formula, space group, case, method, remark, result, experiment
LaPdCu4, R3m, "neutral Cu vacancy (11-fold site), 24-atom cell, from the pure elements", PBE, doubtful: it includes the strain energy of another functional's geometry, defect formation energy 0.5 eV, -
ScInN2, "R-3m, no. 166", -, HSE06, -, calculated smallest direct gap 3.454 eV, -
LaYO3, "P3m1, no. 156", -, LDA, -, calculated band gap 4.0 eV, -
L10 NiPt, "P4/mmm, no. 123", -, vdW-DF-cx, -, volume 13 Å³ per atom, -
Au2SiPSb, "Amm2, no. 38", -, LDA, -, calculated band gap 0.0 eV, -
L12-ordered Fe3Pt, -, -, PBE, -, volume 13 Å³ per atom, volume = 12.97 Å³/atom (diffraction)
SnPb2Mg3Se6, "C2/m, no. 12", -, PET-OMat-S (machine-learned potential), -, bulk modulus 54 GPa, -
SnGeBiSb3Te8, "Pm, no. 6", -, MACE-MPA-0 (machine-learned potential), -, volume 32 Å³ per atom, -